First-principles data

Compound; Symmetry; Case; Theory; Remark; Result; experiment
Cu(BrO3)2; P21; -; r2SCAN+U; -; calculated direct band gap 2.22 eV; -
Ga2SbP; I-42d; -; HSE06+D3; -; calculated electronic band gap 1.6 eV; -
Cs2SnSe3; C2/m; -; r2SCAN+rVV10; -; volume per atom 39 Å³ per atom; volume = 41.20 Å³/atom (diffraction)
CuGeAsSe; Pmn21; -; HSE06; -; calculated electronic band gap 0.3 eV; -
CsSmCdSe3; Cmcm; -; HSE06; 4f levels left out; calculated electronic band gap 3.0 eV; band gap = 2.45 eV (single crystal, (001) face)
KSrYWO6; F-43m; -; r2SCAN; -; net magnetic moment μ 0.0 μB per atom; -
Pd3Pt2; I4/mmm; (107) facet; PBEsol; -; workfunction 5.4 eV; -
MgPdIn4; I4/mcm; -; r2SCAN; -; formation enthalpy -0.3 eV/atom; -
ZnMnAl4Se8; P-4; -; r2SCAN+rVV10; -; "max. atomic moment 4.27 μ_B; μ_0M_s 0.00 T; energy advantage of parallel spin alignment over the best alternative arrangement -5 meV per magnetic atom"; -
W2OsB2; Pnnm; compare: mixture; RPBE; -; "RPBE equilibrium volume 11.47 Å³ per atom; ΔE_f (RPBE) -0.259 eV/atom"; -
V6Mo5Ir; Immm; -; r2SCAN; -; volume per atom 14 Å³ per atom; -
Rh3P2; P-4m2; -; r2SCAN+rVV10, from the optical spectrum; -; free-carrier plasma energy 3.70 eV; -